We ran r2SCAN on WLa<sub>2</sub>N<sub>4</sub> (space group Aea2, #41) and found that its volume is 15 Å³/atom.
We ran r2SCAN on Ca2WTeO8 (space group P2/c) and found that its volume is 13 Å³/atom.
We ran r2SCAN on Cu<sub>7</sub>CaO<sub>12</sub> (space group Im-3, #204) and found that its volume is 9 Å³/atom.
We ran r2SCAN on Be<sub>2</sub>B<sub>2</sub>O<sub>5</sub> (space group C2/c, #15) and found that its volume is 9 Å³/atom.
When PbHg<sub>4</sub>Mg<sub>8</sub>Sr<sub>5</sub>As<sub>12</sub> (space group C2/m, #12) is calculated with r²SCAN+rVV10, the volume is 25 Å³/atom.
When VSiAs (space group Pnma, #62) is calculated with PBEsol, the volume is 14 Å³/atom.
When Ag3Mg2AsO6 (space group C2/m) is calculated with r²SCANh, the volume is 12 Å³/atom.
When GdSn2NbV8O28 (space group P-1) is calculated with r2SCAN, the volume is 17 Å³/atom.
We ran HSE06+D3 on Hg2(BF4)F3 (space group C2/m) and found that its volume is 17 Å³/atom.
We ran r2SCAN on Rb2Cr2O7 (space group C2/c) and found that its volume is 18 Å³/atom. As measured, it has a volume of 17.69 Å³/atom (diffraction).
When W<sub>3</sub>Hf<sub>5</sub>O<sub>19</sub> (space group C2, #5) is calculated with r2SCAN, the volume is 12 Å³/atom.
We ran r2SCAN on InMnRu<sub>2</sub> (space group I4/mmm, #139) and found that its volume is 16 Å³/atom.
When YSiTe3 (space group R-3) is calculated with r²SCAN+rVV10, the volume is 33 Å³/atom.
When NaBaPdAlS4 (space group I-4) is calculated with HSE06, the volume is 23 Å³/atom.
When Zr<sub>5</sub>Lu<sub>2</sub>O<sub>13</sub> (space group I-4m2, #119) is calculated with r²SCAN+rVV10, the volume is 12 Å³/atom.
When IrGe<sub>4</sub> (space group P3<sub>1</sub>21, #152) is calculated with r2SCAN, the volume is 18 Å³/atom.